DFT results

* Na3TeF (space group Pm-3m): DFT (r2SCAN) average volume per atom 20.3 Å^3/atom
* Co4Pt20BP3 (space group P4/mmm): DFT (r2SCAN) (remark: the magnetic order is undecided) largest site-resolved magnetic moment 2.48 μ_B, μ_0M_s 0.00 T, absolute spin polarisation at the Fermi level 0.00 %, energy of the lowest non-ferromagnetic order relative to the ferromagnetic state -2 meV per magnetic atom
* TlLaThTiO6 (space group P4/nmm): DFT (r2SCAN) net spin moment 0.00 μB per atom
* CsMgBi(10-12) slab (space group P63/mmc): r2SCAN+rVV10 surface energy 0.41 J/m2
* HgSn15S16 (space group Cmc21): r2SCAN+rVV10 rigidity modulus 19 GPa, Young modulus 48 GPa
* beta-molybdenum digermanide (space group I4/mmm): r2SCAN+rVV10 average volume per atom 14.9 Å^3/atom; vs expt.: MoGe2 (Pnma): volume = 15.65 Å³/atom (diffraction)
* PtHg(210) slab (space group P4/mmm): DFT (r2SCAN) work function Φ 4.64 eV
* Ti3AlC2 (space group P63/mmc), (20-21) surface: DFT (r2SCAN) surface energy 2.26 J/m2
* Nd7ThRu8O24(101) slab (space group Pm): DFT (r2SCAN) surface energy 1.46 J/m2
* Zr7TiNi8BAs7 (space group Cm): DFT (r2SCAN) calculated band gap E_g 0.00 eV
* MgAl2S4 (space group R-3m), (0001) surface: r2SCAN+rVV10 surface energy 0.12 J/m2
* RuO4 (ruthenium tetroxide) (space group C2/c): r2SCAN+U ρ 3.51 g/cm3, decomposition energy (negative if stable) 205 meV atom⁻¹; vs expt.: density = 3.29 g/cm³ (monoclinic, relative density)
* MgPd2Zn2 (space group P-3m1): hybrid DFT (HSE06) ρ 7.19 g/cm3, decomposition energy (negative if stable) 129 meV atom⁻¹
* Ba3La5Ga12 (space group P-6m2): r2SCAN+rVV10 ρ 5.71 g/cm3, cohesive energy per atom 3.91 eV atom⁻¹
* LiCa3YMg3SeS7 (space group R3m): DFT (r2SCAN) formation energy from the elements -2.04 eV atom⁻¹
* CsSc21Te32 (space group C2/m): r2SCAN+rVV10 net spin moment 0.00 μB per atom
* Ta3Ni7Te2(001) slab (space group P-4m2): RPBE E_ad of H using RPBE -0.06 eV
* orthorhombic silver indium sulfide(010) slab, slab: large: the study of adsorption in HSE06 (starting from r2SCAN+rVV10's structures) (remark: at this coverage) adsorption energy E_ads of H at the HSE06 level 0.72 eV
* CaGe4O9 (space group P321): hybrid DFT (HSE06) calculated direct band gap 5.19 eV, calculated band-gap energy (incl. SOC) 5.11 eV
* Pt2AgAu3 (space group Amm2): DFT (r2SCAN) formation energy from the elements 0.03 eV atom⁻¹
* Ba12Pd23B (space group P3m1): DFT (r2SCAN) net spin moment 0.00 μB per atom
* ordered CaSn0.5Ge0.5S2 (space group P31): DFT (r2SCAN) ionisation energy of a hydrogen-like donor 7.4 meV, hydrogenic donor radius 35.7 Å, static dielectric constant for point-charge screening 27.2
* ordered Ni3ZnGa1.5Al0.5 (space group P3m1), slab: large: DFT (r2SCAN) r²SCAN ΔE_ads(H) -0.57 eV, CH3 adsorption energy using the regularized-restored SCAN (r²SCAN) functional 0.69 eV, ΔE(H*) − ΔE(CH3*) computed with r2SCAN -1.26 eV
* W7Fe12Ga6 (space group R-3m): r2SCAN, with faces that a learned potential relaxed and DFT didn't E_f (5 nm NP, from slabs relaxed by MLIP, not DFT) 0.300 eV atom⁻¹
* MoTc2B(131) slab (space group Cmcm): DFT (r2SCAN) work function Φ 4.52 eV
* Au2Hf3Zr4N6 (space group R-3m): DFT (r2SCAN) ρ 11.32 g/cm3, decomposition energy (negative if stable) 83 meV atom⁻¹, cohesive energy per atom 6.78 eV atom⁻¹, density of states at the Fermi level 0.28 per eV per atom
* Sr5Sc12TeSe24 (space group P-1): HSEsol net spin moment 0.00 μB per atom
* PbLaS (space group P4/nmm), (102) surface: r2SCAN+rVV10 (remark: perhaps lowered by a distortion) surface energy 0.67 J/m2
* BiAlGeO6 (space group P312): r2SCAN+rVV10 rigidity modulus 125 GPa, Young modulus 311 GPa
* HgTiO3 (mercury titanate) (space group R-3c): hybrid DFT (HSE06) net spin moment 0.00 μB per atom
* 4H-gallium antimonide(11-20) slab: DFT (r2SCAN) E_vac − E_VBM 4.87 eV; vs expt.: GaSb (F-43m): ionisation energy = 4.76 eV
* Ca12Mg6Sb4As2S9 (space group C2/m): r2SCAN+rVV10 net spin moment 0.00 μB per atom